Simulation summary

Within revTPSS, rock salt erbium bismuthide is found to have a volume of 29.9 Å³ per atom. In the lab, it shows a volume of 29.59 Å³/atom (diffraction).

Within r²SCAN+rVV10, orthorhombic HoBiS3 in Pnma is found to have a volume of 22.8 Å³ per atom.